Calculated properties

formula; symmetry; case; theory; remark; result; experimental value
CoSi (310); P2_13; outer planes as cut: Co/Si/Si/Co at depths of 0.0/0.1/0.3/0.5 Å; RPBE//rev-vdW-DF2; not checked against measurements; work function 4.63 eV; CoSi (P213): work function = 4.87 eV (polycrystal)
NiAl; Pm-3m; (5 -1 1) surface, unreconstructed, vicinal to Al-ended (100), lowest-energy edge termination in PBEsol at midway chemical potentials, whose least coordinated atom is Al with 7 neighbours, with 1 fewer Al atom per period than the crystal and its terraces would have; RPBE on rescaled PBEsol geometries; not checked against measurements; work function 4.05 eV; -
Co(0001) under 1.5% of biaxial compression; -; -; RPBE; -; work function 4.82 eV; -
ScSi; Cmcm; (111) surface, outer planes as cut: Si/Si/Sc/Sc at depths of 0.0/1.7/1.9/2.5 Å, axes: 4.0 × 9.9 × 3.7 Å; r2SCAN+rVV10//rev-vdW-DF2; not checked against measurements; work function 5.12 eV; -
clean Pt(111); -; -; RPBE on r2SCAN+rVV10 geometries; -; work function 5.53 eV; -
RuAl (501); Pm-3m; unreconstructed, vicinal to Al-ended (100), lowest-energy edge termination in PBEsol at midway chemical potentials, whose least coordinated atom is Al with 6 neighbours, with 0.5 more Al atoms per period than the crystal and its terraces would have; LDA on rescaled PBEsol geometries; not checked against measurements; work function 3.73 eV; -
Al3Ti (110); I4/mmm; outer planes as cut: Al2/AlTi/Al2/AlTi at depths of 0.0/1.4/2.7/4.1 Å, axes: 3.8 × 3.8 × 8.6 Å; r2SCAN+rVV10//rev-vdW-DF2; not checked against measurements; work function 4.27 eV; -
VSi2 (10-13); P6_222; outer planes as cut: V2/Si/Si2/V at depths of 0.0/0.3/0.6/0.9 Å; optB88-vdW//rev-vdW-DF2; not checked against measurements; work function 4.02 eV; VSi2 (P6222): work function = 3.2 eV (298 K)
IrSi (102); Pnma; outer planes as cut: Ir/Si/Si/Ir at depths of 0.0/0.1/0.4/0.5 Å, axes: 5.6 × 3.3 × 6.3 Å; rev-vdW-DF2; not checked against measurements; work function 5.13 eV; IrSi (Pnma): work function = 5.08 eV (photoemission in UHV)
CuAl; C2/m; (001) surface, outer planes as cut: Al/Al/Al/Cu at depths of 0.0/0.2/0.4/1.7 Å, axes: 12.1 × 4.1 × 6.9 Å; rev-vdW-DF2; not checked against measurements; work function 4.56 eV; -
PdAl (210); P2_13; outer planes as cut: AlPd/AlPd/Pd/Al at depths of 0.0/1.5/1.7/1.8 Å; r2SCAN+rVV10//rev-vdW-DF2; not checked against measurements; work function 4.28 eV; -
Ti (01-16); P6_3/mmc; non-reconstructed, misoriented from the (0001) plane; r2SCAN+rVV10 on rescaled PBEsol geometries; "not checked against measurements; run without spin, though a magnetic state lies lower"; work function 4.01 eV; Ti (hcp, P63/mmc): work function = 4.33 eV
ZrSi2 (110); Cmcm; outer planes as cut: Zr/Si/Si/Si at depths of 0.0/0.5/1.2/1.6 Å, axes: 3.7 × 14.8 × 3.7 Å; r2SCAN+rVV10//rev-vdW-DF2; not checked against measurements; work function 3.21 eV; ZrSi2 (Cmcm): work function = 3.8 eV (298 K)
NbSi2 (10-10); P6_422; outer planes as cut: Si/Si2/Nb/Si2 at depths of 0.0/0.7/1.3/2.0 Å; rev-vdW-DF2; not checked against measurements; work function 4.82 eV; NbSi2 (P6222): work function = 4.34 eV
RhSi (102); Pnma; outer planes as cut: Si/Rh/Si/Rh at depths of 0.0/0.1/0.4/0.9 Å, axes: 5.6 × 3.1 × 6.4 Å; RPBE//rev-vdW-DF2; not checked against measurements; work function 4.67 eV; -
CuAl2 (110); I4/mcm; outer planes as cut: Al/Cu2/Al/Al2 at depths of 0.0/0.8/1.6/2.9 Å, axes: 6.0 × 6.0 × 4.9 Å; r2SCAN+rVV10//rev-vdW-DF2; not checked against measurements; work function 4.46 eV; -
CoSi2 (221); -; fluorite-type, no reconstruction, stepped surface with (111) terraces ending in a full Si-Co-Si layer, edge termination ranked second in stability by PBEsol at the midpoint of the chemical potential range, minimum coordination number 4 (on Si), 1 extra Si atom per period with respect to the crystal and its terraces; LDA on rescaled PBEsol geometries; not checked against measurements; work function 5.30 eV; -
Mo3Al; Pm-3n; (210) surface, outer planes as cut: AlMo4/Mo/Al/Mo at depths of 0.0/0.6/1.1/1.7 Å; optB88-vdW//rev-vdW-DF2; not checked against measurements; work function 4.69 eV; -
Al (100); Fm-3m; unreconstructed surface; LDA on rescaled PBEsol geometries; not checked against measurements; work function 4.43 eV; work function = 4.2 eV (fcc, single crystal, (100) face)
WAl5 (0001); P6_322; outer planes as cut: Al3/Al2W/Al3/Al2W at depths of 0.0/2.2/4.4/6.6 Å; r2SCAN+rVV10//rev-vdW-DF2; not checked against measurements; work function 4.41 eV; -
Rh2Si (011); Pnma; outer planes as cut: Si2/Si2/Rh2/Rh2 at depths of 0.0/1.0/1.1/2.1 Å, axes: 5.5 × 3.9 × 7.4 Å; r2SCAN+rVV10//rev-vdW-DF2; not checked against measurements; work function 4.88 eV; -
Cu; Fm-3m; (111) cleavage through a layer of interstitial F, fluorine sheet concentration 4.52/nm², equivalent to 1 in every 4 primitive planar cells, neutral supercell, split at an interlayer distance of 2.06 Å and then relaxed, F on the exposed face; r2SCAN meta-GGA; -; work function (of the face with F) 5.65 eV; -
IrAl (210); Pm-3m; outer planes as cut: Al/Ir/Al/Ir at depths of 0.0/0.7/1.3/2.0 Å; RPBE//rev-vdW-DF2; not checked against measurements; work function 4.01 eV; -
TiSi (201); Pnma; outer planes as cut: Si/Si/TiSi/Ti at depths of 0.0/0.3/0.9/1.5 Å, axes: 6.5 × 3.6 × 5.0 Å; r2SCAN+rVV10//rev-vdW-DF2; not checked against measurements; work function 4.66 eV; -